{"compound": "Si5CGe4", "space_group": "R3m", "method": "r²SCAN", "density of states N(E) averaged over approximately EF ± 0.2 eV [states/eV per atom]": 0.044}
{"compound": "wurtzite zinc monosulfide", "space_group": "P63mc", "method": "PBE+D3(BJ)", "relative energy vs. the P3m1 polymorph [meV per atom]": 2.87}
{"compound": "NbZr2O6", "space_group": "I4/mmm", "system": "ε_biax = +2.4% in the (110) plane", "method": "GGA-PBEsol", "density of states N(E) averaged over approximately EF ± 0.2 eV [states/eV per atom]": 0.538, "E_strained − E_unstrained [meV per atom]": 21.09, "average in-plane stress (tensile positive) [GPa]": 13.06}
{"compound": "ordered Ba0.5Sr0.5TiO3", "space_group": "R3m", "system": "ε_biax = +2% in the (0001) plane", "method": "PBE+U", "calculated direct band gap [eV]": 2.628, "measured": "Ba0.5Sr0.5TiO3 (alloy, Pm-3m): smallest direct gap = 3.96 eV (film, optical transmittance)"}
{"compound": "GaAl2PAs2", "space_group": "P3m1", "system": "ε_biax = +0.75% in the (0001) plane", "method": "WC", "calculated energy band gap [eV]": 0.92}
{"compound": "InGaZnO4", "space_group": "R3m", "method": "r²SCAN", "direction-averaged hole mass mh (harmonic mean) [mₑ]": 1.199}
{"compound": "HfO2", "space_group": "Pca21", "method": "LDA", "electron band mass [mₑ]": 1.82}
{"compound": "Ti4MoC5", "space_group": "R-3m", "method": "GGA-PBE", "density of states N(E) averaged over approximately EF ± 0.2 eV [states/eV per atom]": 0.257}
{"compound": "Sb2S3", "system": "sheet", "method": "HSE06@PBE", "calculated direct band gap [eV]": 2.165}
{"compound": "Sc2Ge2Te5", "space_group": "P-3m1", "method": "GGA-PBE", "remark": "doubtful: it includes the strain energy of another functional's geometry", "formation energy per atom [eV per atom]": -0.67}
{"compound": "SiO2", "space_group": "P6222", "system": "-2% biaxial strain in the (0001) plane", "method": "GGA-PBEsol", "average volume per atom [Å3/atom]": 13.6, "measured": "unstrained SiO2 (P6222): volume = 13.23 Å³/atom (diffraction)"}
{"compound": "aluminium", "space_group": "Fm-3m", "method": "SevenNet-l3i5 (machine-learned potential)", "bulk modulus K [GPa]": 76, "measured": "bulk modulus = 77 GPa (polycrystal, rolled)"}
{"compound": "Ni3SeO6", "space_group": "R3", "system": "ε_biax = +0.5% in the (10-10) plane", "method": "GGA-PBEsol", "remark": "not the ground state", "magnetic moment [Bohr magnetons per atom]": 0.59}
{"compound": "diindium trioxide", "space_group": "P3121", "system": "ε_biax = -1% in the (11-20) plane", "method": "r²SCAN", "remark": "doubtful", "direction-averaged hole mass mh (harmonic mean) [mₑ]": 1.973}
{"compound": "platinum ditelluride", "system": "freestanding sheet", "method": "GGA-PBEsol", "electron affinity [eV]": 4.08}
{"compound": "ordered HgS0.2Se0.4Te0.4", "space_group": "Imm2", "method": "PBE0", "remark": "doubtful: the k-points may have missed a band edge, or a crossing of bands", "calculated direct band gap [eV]": 0.286}
{"compound": "Fe2Cu9Bi2Sb", "space_group": "Amm2", "method": "GGA-PBE", "formation energy per atom [eV per atom]": 0.21}
{"compound": "ordered Zr0.25Ti0.75Si0.75Ge0.25", "space_group": "Pm", "system": "ε_biax = +1.2% in the (001) plane", "method": "LDA", "density of states N(E) averaged over approximately EF ± 0.2 eV [states/eV per atom]": 0.314}
{"compound": "ZnMgFeH6", "space_group": "F-43m", "method": "WC", "calculated energy band gap [eV]": 1.96}
{"compound": "NbCrCSi", "space_group": "Pmm2", "method": "MACE-MPA-0 (machine-learned potential)", "lowest zone-centre optic mode frequency (negative when imaginary) [cm^-1]": 120.4}
{"compound": "RbAuSe", "space_group": "Cmcm", "system": "sheared by +4.5% between the [001] and [010] axes", "method": "GGA-PBEsol", "remark": "doubtful: it relaxed to a cell whose proportions differ from the given one's by over 8%", "E_strained − E_unstrained [meV per atom]": 3.310, "shearing stress [GPa]": 0.767}
{"compound": "Ni2Mo", "space_group": "P63/mmc", "method": "EAM (force field)", "remark": "without LO-TO splitting", "maximum zone-center phonon frequency (no LO-TO splitting) [cm^-1]": 394}
{"compound": "CaSbO3", "space_group": "Pm-3m", "method": "r²SCAN", "average volume per atom [Å3/atom]": 14.2}
{"compound": "ordered Al1.5Ga0.5O3", "space_group": "R-3", "system": "ε_biax = +2% in the (0001) plane", "method": "GGA-PBEsol", "electron band mass [mₑ]": 0.36}
{"compound": "MgInP2C2", "space_group": "Pmm2", "method": "GGA-PBEsol", "average volume per atom [Å3/atom]": 16.6}
{"compound": "2H-aluminum monophosphide", "system": "P = 2 GPa", "method": "PBEsol+D3(BJ)", "calculated energy band gap [eV]": 1.83, "measured": "AlP (F-43m) at ambient pressure: band gap = 2.45 eV (300 K, indirect)"}
{"compound": "ordered Ta0.25Nb0.75N", "space_group": "C2", "method": "rVV10", "remark": "doubtful: the k-points may have missed a band edge, or a crossing of bands", "direction-averaged hole mass mh (harmonic mean) [mₑ]": 0.823}
{"compound": "SnSi3C2Ge2", "space_group": "Cm", "system": "+2% uniaxial strain along [001], other dimensions held", "method": "SevenNet-l3i5 (machine-learned potential)", "remark": "doubtful: it relaxed to a cell whose proportions differ from the given one's by over 8%", "E_strained − E_unstrained [meV per atom]": 3.587, "uniaxial stress (+ tensile, − compressive) [GPa]": 3.318}
{"compound": "W2VN3", "space_group": "P-6", "method": "GGA-PBEsol", "remark": "doubtful", "magnetic moment [Bohr magnetons per atom]": 0.03}
{"compound": "WTiO4", "space_group": "Cmmm", "system": "ε_biax = +1.5% in the (001) plane", "method": "GGA-PBE", "average volume per atom [Å3/atom]": 11.3}
{"compound": "Au3In4Sn2", "space_group": "P-3m1", "system": "+0.75% [0001] uniaxial strain", "method": "r²SCAN", "mean lateral strain ε_lat [%]": -0.277}
{"compound": "Ti4CdAlC2", "space_group": "P-6m2", "system": "+1.6% biaxial strain in the (10-10) plane, other dimensions held", "method": "PET-OMAD-S (machine-learned potential)", "E_strained − E_unstrained [meV per atom]": 6.176, "average in-plane stress (tensile positive) [GPa]": 4.226}